Computed values

crystal  symmetry  system  functional  remark  result  experiment
Zn2SnGeAs4  I-4  -  PBEsol0  -  computed band gap 1.6 eV  -
Ta4Cr3  P6/mmm  +3.6% uniaxial strain along [0001]  PET-OMat-S (machine-learned potential)  -  lowest Γ-point phonon frequency excluding acoustic modes (imaginary reported as negative) 81.03 cm⁻¹  -
CsInRuH6  P312  -  DFT-PBEsol  without LO-TO splitting  highest phonon wavenumber at q = 0 (without LO–TO splitting) 1956 cm⁻¹  -
InGa5P3Sb3  P3m1  at 3 GPa  GAM  -  average volume per atom 26 A^3/atom  -
WSe2  P42/mnm  -  PET-OMat-S (machine-learned potential)  -  highest Γ-point phonon frequency of the simulation cell 283.1 cm⁻¹  -
fct CoPt  -  -  r2SCAN+SOC  -  average DOS within approximately ±0.2 eV of the Fermi level 0.794 states/eV per atom; maximum local spin moment 2.156 Bohr magnetons; largest orbital moment magnitude on any atom 0.100 Bohr magnetons  ordered moment 1.7 μB (for Co, on a powder)
HfSn2S6  P-31m  -  rVV10  -  ΔE_f -0.8 eV atom⁻¹  -
CaSn3Te4  Pm-3m  -  B3LYP  doubtful: it includes the strain energy of another functional's geometry  energy relative to the composition-weighted average of SnTe and CaTe in their Fm-3m forms -25.32 meV per atom  -
Mg2Mn2S3Te  Pm  -  hybrid DFT (HSE06)  -  magnetization M 0.0 μB/atom  -
W5NbRh2  P-4m2  -  r2SCAN-L  -  average volume per atom 16 A^3/atom  -
GaGeIO6  P312  -  GW (G₀W₀@r2SCAN)  -  computed band gap 2.9 eV  -
ZrIrZnIn  F-43m  -  DFT-PBEsol  without LO-TO splitting  highest phonon wavenumber at q = 0 (without LO–TO splitting) 193 cm⁻¹  -
ordered In0.5Al0.5Sb  P3m1  +4.5% biaxial strain in the (11-20) plane, other dimensions held  PET-MAD-S 1.6 (machine-learned potential)  -  strain energy per atom 41.42 meV per atom; average of the two in-plane principal stresses (tension taken as positive) 4.212 GPa  -
TiNiSi4  R-3m  -  DFT (r2SCAN)  -  phonon contribution to the basal-plane electrical resistivity at room temperature 37.18 uOhm cm; ρ_c (phonon-limited, 300 K) 21.26 uOhm cm; electron-phonon coupling constant λ 0.298; conduction-electron mean free path at room temperature 8.152 nm  -
Cu2InGaSe2Te2  C2  -  DFT (r2SCAN)  -  ΔE_f -0.4 eV atom⁻¹  -
V4NiZn  P4/mmm  -  DFT-PBEsol  -  ΔE_f -0.1 eV atom⁻¹  -
Al2S3 (aluminium sulphide)  I41md  -  hybrid DFT (HSE06)  -  ΔE_f -1.2 eV atom⁻¹  Al2S3 (P61): formation enthalpy -172.9 kcal/mol, or -1.5 eV/atom (298 K, combustion microbomb calorimetry)
Hf3Rh2Cu  P4/mmm  -  DFT-PBEsol  -  lowest Γ-point phonon frequency excluding acoustic modes (imaginary reported as negative) 60.13 cm⁻¹  -
CuSn2GaO4  C2/m  -  hybrid DFT (HSE06)  -  shortest bond length from Ga to its first coordination sphere 1.920 Å; first-shell Ga bond distance (max.) 2.088 Å  -
TiNb4  C2/m  -  r2SCAN+SOC  -  average volume per atom 18 A^3/atom  -
Ti2AlC  R-3m  -  DFT (r2SCAN)  -  phonon contribution to the basal-plane electrical resistivity at room temperature 10.66 uOhm cm; ρ_c (phonon-limited, 300 K) 51.45 uOhm cm; electron-phonon coupling constant λ 0.190; conduction-electron mean free path at room temperature 12.85 nm  Ti2AlC (P63/mmc): resistivity 40 μΩ cm (ceramic), resistivity 22.6 μΩ cm (298 K, electrical conductivity)
Cd3Zn2Se2Te3  R3m  -1.5% biaxial strain in the (0001) plane  PET-OMat-S (machine-learned potential)  -  average volume per atom 30 A^3/atom  -
InCrO2  R-3m  -  hybrid DFT (HSE06)  -  arithmetic mean of the Voigt and Reuss shear moduli 83.07 GPa; aggregate Young's modulus Y (VRH) 212.3 GPa; elastic stiffness coefficient c11 292.2 GPa; elastic stiffness coefficient c12 84.17 GPa; elastic stiffness coefficient c13 72.71 GPa; elastic stiffness coefficient c33 398.4 GPa  -
BeNbOsGa  F-43m  -  DFT-PBEsol  -  polycrystalline Poisson's ratio ν (Hill average) 0.420  -
In3GaP3Sb  Pmm2  -  mTASK  -  average electron effective mass 0.09 mₑ  -
Fe2Co2Al  R-3m  -  DFT-PBEsol  -  ΔE_f -0.2 eV atom⁻¹  -
WVS3Te  P3m1  -  HSE06+D3(BJ)  doubtful  computed band gap 0.3 eV  -
Mn3CoSn8  P422  -  DFT-PBEsol  doubtful  lowest Γ-point phonon frequency excluding acoustic modes (imaginary reported as negative) 78.79 cm⁻¹  -
GaAl3BP5  R3m  +1% biaxial strain in the (0001) plane  DFT (r2SCAN)  -  strain energy per atom 2.376 meV per atom; average of the two in-plane principal stresses (tension taken as positive) 1.997 GPa  -
Co2AlSi2  P-3m1  +1% biaxial strain in the (0001) plane  DFT (r2SCAN)  -  average DOS within approximately ±0.2 eV of the Fermi level 0.298 states/eV per atom; strain energy per atom 2.899 meV per atom; average of the two in-plane principal stresses (tension taken as positive) 3.753 GPa  -
NiCuPb2  P-3m1  -  PET-OMat-S (machine-learned potential)  -  ΔE_f 0.1 eV atom⁻¹  -
Na4Mg2Zn2SbAs3  Fmm2  -  DFT (r2SCAN)  -  average electron effective mass 0.08 mₑ  -